When ZrCs2F4Br2 (space group P4/mmm) (under uniaxial strain of +1% in the [001] direction) is calculated with PBE, the volume is 28.2 Å³ per atom. We ran SevenNet-l3i5 (machine-learned potential) on InAg (space group P4/mmm) (biaxially strained by +1% in the (110) plane) (remark: doubtful: it relaxed to a cell whose proportions differ from the given one's by over 8%) and found that its volume is 21.4 Å³ per atom. When NaCl-type CdSe (under uniaxial strain of +1.2% in the [111] direction) is calculated with PBEsol, the volume is 22.6 Å³ per atom. Experiment gives unstrained CdSe (P63mc) a volume of 28.05 Å³/atom (diffraction). We ran rev-vdW-DF2 on ZnGeO2 (space group P4/nmm) and found that its volume is 13.6 Å³ per atom. We ran PET-OMAD-S+D3(BJ) (machine-learned potential) on AlGa5P6 (space group Cm) (biaxially strained by -2% in the (001) plane) and found that its volume is 19.1 Å³ per atom. We ran PBE on In2Ti3Zr3C2 (space group P-4m2) and found that its volume is 17.3 Å³ per atom. We ran SevenNet-0+D3(BJ) (machine-learned potential) on SnCdO2 (space group P4mm) and found that its volume is 15.6 Å³ per atom. We ran PBE on ZnCd2Te3 (space group Imm2) and found that its volume is 33.8 Å³ per atom. We ran PET-MAD-S 1.6 (machine-learned potential) on Al10AgCuNb2Ta2 (space group I4/mmm) (biaxially strained by +3% in the (001) plane) and found that its volume is 16.5 Å³ per atom. When rutile SnO2 (under uniaxial strain of +0.8% in the [001] direction) is calculated with PBEsol, the volume is 12.1 Å³ per atom. Experimentally, unstrained SnO2 (P42/mnm) has a volume of 11.92 Å³/atom (diffraction). We ran PBEsol on PbGeTi2O6 (space group P4/mmm) (at 5 GPa) and found that its volume is 11.4 Å³ per atom. We ran PET-OMat-S (machine-learned potential) on Nb3CrS6 (space group P6322) (biaxially strained by +1.5% in the (10-10) plane) and found that its volume is 17.8 Å³ per atom.